Within PBEsol, TiNb3B4 (Pmm2, no. 25) is found to have a bulk modulus of 263 GPa.
B4BiAsSb2 (Amm2, no. 38) was studied in MACE-MPA-0 (machine-learned potential), where its bulk modulus equals 101 GPa.
Within PET-OMAD-S (machine-learned potential), Hf5C3P2 (R-3m, no. 166) is found to have a bulk modulus of 193 GPa.
Cd3SbI3 (Pm, no. 6) was studied in PBEsol, where its bulk modulus equals 13 GPa.
Within Stillinger-Weber (force field), Hg6S4SeTe (P3m1, no. 156) is found to have a bulk modulus of 60 GPa.
Within PET-OMAD-S (machine-learned potential), Mg4Au3In (R-3m) is found to have a bulk modulus of 73 GPa.
Within SevenNet-0 (machine-learned potential), La4AgO7 (C2/m, no. 12) is found to have a bulk modulus of 95 GPa.
Nb5Fe (P4/mmm) was studied in PET-OMat-S (machine-learned potential), where its bulk modulus equals 183 GPa.
Within r2SCAN, HfGeO4 (Cmmm, no. 65) is found to have a bulk modulus of 242 GPa. In experiments on HfGeO4 (I41/a), the bulk modulus is 242 GPa (high-pressure angle-dispersive powder X-ray diffraction).
Within PET-OMat-S (machine-learned potential), Ag5In2 (P-1, no. 2) is found to have a bulk modulus of 67 GPa.
Mg2ZnAl (Amm2, no. 38) was studied in SOGGA, where its bulk modulus equals 57 GPa.
Within r2SCAN, Heusler TiNi2Ga (Fm-3m) is found to have a bulk modulus of 184 GPa.
BaLaAl2O6 (P4/mmm, no. 123) was studied in PET-OMat-S (machine-learned potential), where its bulk modulus equals 164 GPa.
La8Sb2Te4SeS (C2/m, no. 12) was studied in r2SCAN, where its bulk modulus equals 60 GPa.
Within PET-OMat-S (machine-learned potential), VCuGa2 (P4/mmm, no. 123) is found to have a bulk modulus of 130 GPa.
Within SevenNet-l3i5 (machine-learned potential), Mn3Fe7Pt2Pd2 (P4mm, no. 99) (remark: not the ground state) is found to have a bulk modulus of 223 GPa.